Q: What does DFT-PBEsol give for Pd$_2$CoRuSi$_8$ (space group P4mm, No. 99) (-1.5% biaxial strain parallel to (001))?
A: The volume per atom is 14.5 A^3/atom.

Task: estimate the DFT (LDA) result for SnS2 (space group I-42d).
Answer: volume per atom 25.3 A^3/atom

Q: What does DFT-PBEsol give for FeCoB2 (space group Pmn21) (-0.75% biaxial strain in the (010) plane)?
A: The volume per atom is 7.6 A^3/atom.

Task: estimate the DFT-PBE result for carobbiite (KF) (+1.2% biaxial strain parallel to (111)).
Answer: volume per atom 20.2 A^3/atom
Measurements on unstrained KF (Fm-3m) find a volume of 19.11 Å³/atom (diffraction).

Q: What does DFT-r2SCAN give for RbCa4AsO3 (space group P-6m2) (-1.6% uniaxial strain along [0001])?
A: The volume per atom is 24.1 A^3/atom.

Task: estimate the GFN1-xTB (tight binding) result for SiGe (space group P6$_3$/mmc, No. 194) (pressurized to 2 GPa).
Answer: volume per atom 18.2 A^3/atom

Q: What does PBEsol+D3(BJ) give for AlGa$_2$As$_2$Sb (space group I$\bar{4}$m2, No. 119)?
A: The volume per atom is 24.1 A^3/atom.

Task: estimate the rev-vdW-DF2 result for gamma-InSe (space group R3m, No. 160).
Answer: volume per atom 30.4 A^3/atom